First-principles data

1. VMnO3 (space group P2_1/c): r2SCAN largest atomic spin magnetic moment 4.470 μ_B
2. yttrium oxide bromide (YOBr), two-dimensional structure: LDA average in-plane Young's modulus of the sheet 120.3 N/m
3. rock-salt silver monobromide, starting from the halite prototype: PET-OMAD-S (machine-learned potential) G_Hill 9.37 GPa, VRH-averaged elastic modulus E 26.48 GPa, elastic stiffness c11 74.33 GPa, elastic stiffness c12 38.92 GPa, elastic stiffness c44 5.94 GPa, Poisson's ratio ν_H in the Hill approximation 0.413; vs observed: shear modulus = 8.7 GPa (isotropic-solid value), Young's modulus = 24.7 GPa, C11 = 56.3 GPa (bromyrite, single crystal, 299 K), C12 = 32.7 GPa (NaCl type, single crystal, 300 K), C44 = 7.65 GPa (195 K), Poisson's ratio = 0.398 (rock salt, 298 K, Hill average of single-crystal constants, ultrasonic pulse)
4. AlBaGeH (space group P3m1), under uniaxial strain of -2.25% in the [0001] direction: r2SCAN elastic strain energy 2.471 meV per atom, uniaxial normal stress (compression negative) -1.474 GPa
5. TaWS2Se2, sheet, -0.8% uniaxial strain in its plane, at right angles to a shortest lattice vector: PBE computed bandgap 0.00 eV
6. Al2GaAs3 (space group P3m1), at the lattice parameters of GaAl2P3: PBE+D3 lowest zone-center optical phonon frequency (negative if imaginary) 51.96 1/cm
7. Ga3PAs2 (space group I-4m2): LDA computed E_g (direct) 0.827 eV
8. sodium yttrium sulfide (NaYS2) (space group R-3m): r2SCAN mean atomic volume 22.6 Å^3/atom; vs observed: volume = 22.49 Å³/atom (302 K, diffraction)
9. boron nitride (BN) (space group Fmm2), under uniaxial strain of +1.2% in the [100] direction: LDA (VWN) (remark: doubtful: it includes the strain energy of another functional's geometry) elastic strain energy 8.194 meV per atom
10. VGaAg2Te4 (space group I-4): LDA net magnetization 0.25 μB per atom
11. Cs2Se3 (space group Cmc2_1): MACE-MPA-0+D3(BJ) (machine-learned potential) (remark: doubtful: it relaxed to a cell whose proportions differ from the given one's by over 8%) mean atomic volume 38.2 Å^3/atom; vs observed: volume = 37.86 Å³/atom (diffraction)
12. TiReSe4 (space group P-6m2): rev-vdW-DF2 (remark: doubtful: it includes the strain energy of another functional's geometry) enthalpy of formation -0.57 eV atom⁻¹
13. RuScP (space group P-62m): PET-OMat-S (machine-learned potential) enthalpy of formation -1.18 eV atom⁻¹
14. HfZrO4 (space group P-4m2): GW (G0W0@PBE) computed E_g (direct) 6.026 eV
15. CuPt-ordered AlGaAs2, under uniaxial strain of -3% in the [0001] direction: PBE lowest zone-center optical phonon frequency (negative if imaginary) 61.76 1/cm
16. Ni6CoMn (space group P4/mmm): MEAM (force field) mean atomic volume 11.1 Å^3/atom